At the DFT-PBEsol level, TiVC2 (P4/mmm) shows a lattice constant a of 2.978 Å, a lattice constant c of 4.187 Å, a density of 5.494 g/cm³ and a mean distance to the nearest neighbour of 2.093 Å.
At the DFT-PBEsol level, B2 FeTi shows a lattice constant a of 2.913 Å, a density of 6.970 g/cm³, a mean distance to the nearest neighbour of 2.522 Å and a mean distance from Fe to its 8 nearest neighbours of 2.522 Å. Measurements on it find a = 2.976 Å and a density of 6.5 g/cm³ (298 K, as-cast).